Simulation summary

orthorhombic CaIn2N4Sn (#31); r²SCAN+rVV10; cell volume per atom 15.9 Å³/atom
trigonal O4ScV2 (#152); r2SCAN; cell volume per atom 10.9 Å³/atom
trigonal La2NaPaTh2 (#164); r2SCAN; cell volume per atom 32.9 Å³/atom
Nb3Au2 (I4/mmm); optB86b-vdW; cell volume per atom 17.6 Å³/atom [lab value: volume 17.34 Å³/atom (diffraction)]